Computed values

Co2FeAl (Fm-3m), +1% uniaxial strain along [001]
functional: WC
mean Fermi velocity: 6.173 10⁵ m/s
largest spin moment on one atom: 2.760 μB
experimental value: CoFe0.5Al0.5 (Pm-3m): ordered moment = 2.68 μB (film, 10 nm, for Fe, 300 K, XMCD sum rules)

Ni3Co (No. 166)
functional: EAM (force field)
elastic constant C44: 32.37 GPa
Poisson's ratio (Hill average): 0.417
longitudinal speed of sound in a polycrystal: 5.060 km/s
transverse speed of sound in a polycrystal: 1.905 km/s
elastic Debye temperature: 288.7 K

SnNbS4, two-dimensional crystal
functional: DFT-r2SCAN
density of states within about 0.2 eV of the Fermi level: 0.433 states/eV per atom

hcp platinum
functional: PBEsol+SOC
density of states within about 0.2 eV of the Fermi level: 1.667 states/eV per atom
mean Fermi velocity: 3.393 10⁵ m/s

Ni5PdFeMn (No. 123), +0.8% (100) biaxial strain
functional: DFT-PBEsol
density of states within about 0.2 eV of the Fermi level: 0.704 states/eV per atom
spin polarisation near the Fermi level: -39.74 %
largest spin moment on one atom: 3.464 μB
energy relative to the unstrained cell: 1.243 meV/atom
mean in-plane stress, positive in tension: 2.154 GPa

Fe4Se3Te (No. 25)
functional: SevenNet-l3i5 (machine-learned potential)
lowest optical phonon at the zone centre (negative if imaginary): -56.98 cm⁻¹

In3PAs2 (No. 25), +2% (001) biaxial strain
functional: GFN1-xTB (tight binding)
volume: 27.8 Å³/atom

AgAu4Pd (P-6m2)
functional: DFT-PBEsol
lattice constant a: 4.615 Å
lattice constant c: 5.527 Å
density: 16.33 g/cm³
mean distance to the nearest neighbour: 2.692 Å
shortest distance from Pd to its first shell of neighbours: 2.664 Å
longest distance from Pd to its first shell of neighbours: 2.998 Å